{"compound": "Sb2Te2S", "space_group": "Pnma", "method": "vdW-DF3-opt2", "calculated least direct gap [eV]": 0.55}
{"compound": "CoAl2S4", "space_group": "P21/m", "method": "r2SCAN+rVV10", "calculated least direct gap [eV]": 1.35}
{"compound": "orthorhombic yttrium orthoferrite", "space_group": "Pnma", "lab value": "band gap = 2.6 eV (n-type electrode), band gap = 2.58 eV (indirect, n-type)", "method": "HSE06 hybrid DFT", "calculated least direct gap [eV]": 3.63, "calculated band gap with spin-orbit coupling [eV]": 3.63}
{"compound": "MnHfN2", "space_group": "P63mc", "method": "HSE06 hybrid DFT", "calculated least direct gap [eV]": 2.52}
{"compound": "V3Te2Se", "space_group": "Cmcm", "method": "r2SCAN+rVV10", "calculated least direct gap [eV]": 0.46}
{"compound": "BiO2 (bismuth dioxide)", "space_group": "C2/c", "lab value": "optical gap = 2.0 eV (at an unstated temperature)", "method": "r2SCAN+rVV10", "calculated least direct gap [eV]": 1.71}
{"compound": "BiRuO3F2", "space_group": "C2/c", "method": "HSE06 hybrid DFT", "calculated least direct gap [eV]": 1.40}
{"compound": "Ga2V3S6", "space_group": "P-3m1", "method": "HSE06 hybrid DFT", "calculated least direct gap [eV]": 1.58}
{"compound": "YbBO3", "space_group": "R-3c", "method": "HSE06 hybrid DFT", "calculated least direct gap [eV]": 4.59}
{"compound": "IrSe2", "space_group": "P21/c", "system": "no spin", "method": "r2SCAN+rVV10", "calculated least direct gap [eV]": 0.19}
{"compound": "BaPoO3", "space_group": "Imma", "method": "r2SCANh", "calculated least direct gap [eV]": 0.41, "density [g/cm³]": 7.78, "energy above competing phases [meV/atom]": -20}
{"compound": "MnZrGeN3", "space_group": "P-1", "method": "r2SCAN meta-GGA", "calculated least direct gap [eV]": 1.18}